DFT results

We ran rev-vdW-DF2 on MgGeO3 in P21/m (-3% uniaxial strain along [010]) and found that its average volume per atom is 12.0 Å³ per atom. Measurements on unstrained MgGeO3 (C2/c) find a volume of 10.88 Å³/atom (293 K, diffraction).
We ran G0W0+BSE on SO2 in Aea2 (at 1 GPa) and found that its binding energy E_bind of the lowest momentum-direct exciton is 3.616 eV, its lowest dipole-allowed exciton energy is 3.586 eV and its n(589 nm) with excitonic effects is 1.587. Experimentally, SO2 (Aea2) has a refractive index of 1.48 (film, at 670 nm, 85 K, two-angle laser interferometry).
We ran r²SCAN+D3(BJ) on NdOAt in P4/nmm and found that its maximum site-projected spin moment is 2.739 μ_B.
When Cs2PdCdBr6 in I4/mmm is calculated with HSE06 hybrid DFT, the formation enthalpy is -1.28 eV atom⁻¹.
We ran HSE06+D3 on C5H9NO3S in P1 and found that its calculated minimum direct band gap is 5.686 eV.
We ran PET-OMAD-S+D3(BJ) (machine-learned potential) on C5H4N2O2 in P21/m (at 1 GPa) (remark: without LO-TO splitting) and found that its highest phonon wavenumber at q = 0 (without LO–TO splitting) is 3170 cm^-1.
When TiWAl6 in C2/m (+1% uniaxial strain along [100]) is calculated with MACE-MPA-0 (machine-learned potential), the strain energy per atom is 1.195 meV per atom and the uniaxial stress (tension positive) is 2.554 GPa.
When C6H6N2O2Te in P-1 (+1% biaxial strain in the (001) plane) is calculated with HSE06+D3(BJ), the electron effective mass is 2.02 m0.
When AsI2 in P-1 is calculated with HSE06+D3(BJ), the calculated minimum direct band gap is 2.274 eV.
We ran SevenNet-l3i5 (machine-learned potential) on Co5Ni3Pt2 in Amm2 and found that its Hill shear modulus is 63.24 GPa, its E_Hill is 172.6 GPa, its Poisson's ratio νH in the Hill approximation is 0.364, its longitudinal wave speed cL in a polycrystal is 4.992 km/s, its transverse elastic wave velocity in the polycrystal is 2.306 km/s and its Debye temperature derived from elastic moduli is 337.6 K.
We ran rVV10 on 1T-SiTe2 in P-3m1 and found that its density of states N(E) averaged over approximately EF ± 0.2 eV is 0.537 states/eV per atom and its ⟨vF⟩ is 4.889 10⁵ m/s.
When Nb2NiPt in P2/m (+0.75% biaxial strain in the (001) plane) is calculated with CHGNet 0.3.0 (machine-learned potential), the strain energy per atom is 3.489 meV per atom and the avg. in-plane stress (+ = tension) is 1.029 GPa.
When RuAl3Co2 in P3m1 is calculated with PET-OMat-S (machine-learned potential), the stiffness matrix element C44 is 64.95 GPa, the Poisson's ratio νH in the Hill approximation is 0.299, the longitudinal wave speed cL in a polycrystal is 5.865 km/s, the transverse elastic wave velocity in the polycrystal is 3.143 km/s and the Debye temperature derived from elastic moduli is 435.9 K.
We ran GGA-PBEsol on GaIn3AlN5 in R3m and found that its average volume per atom is 13.6 Å³ per atom.
When Ag4SiCSe6 in Pm is calculated with GGA-PBEsol, the optical reflectivity at a wavelength of 589 nm is 33.17 %, the index of refraction at 589 nm is 3.325, the Im(ñ) at 589 nm is 1.094, the index of refraction at 193 nm is 1.694 and the Im(ñ) at 193 nm is 1.712.
We ran r2SCAN meta-GGA on Sc5In4Ge in P4/mmm (+1.5% biaxial strain in the (110) plane) and found that its density of states N(E) averaged over approximately EF ± 0.2 eV is 0.980 states/eV per atom, its strain energy per atom is 3.872 meV per atom and its avg. in-plane stress (+ = tension) is 1.831 GPa.
We ran r²SCAN+D3(BJ) on Sr2NH in Fd-3m (on the lattice of Sr2NF) and found that its calculated bandgap is 1.96 eV.
When Sr2RhZnN in P4/mmm is calculated with MACE-MPA-0 (machine-learned potential), the formation enthalpy is -0.38 eV atom⁻¹.
When Ir2CuAl4 in R-3m is calculated with optB88-vdW, the density of states N(E) averaged over approximately EF ± 0.2 eV is 0.261 states/eV per atom.
When Nb4Co3Ni3Cu2 in Pm (-1.6% biaxial strain in the (001) plane) is calculated with HSE06 hybrid DFT, the calculated bandgap is 0.00 eV.
We ran GAM on NbPt2Ni in I4/mmm and found that its average volume per atom is 14.9 Å³ per atom.
When LiLa2AuO2Se2 in P-4m2 is calculated with evGW0@r²SCAN, the calculated bandgap is 2.55 eV.
When RhTeBr in R3m is calculated with rVV10, the average volume per atom is 26.1 Å³ per atom.
We ran r2SCAN meta-GGA on Cd6Cu in R-3 and found that its density of states N(E) averaged over approximately EF ± 0.2 eV is 0.285 states/eV per atom.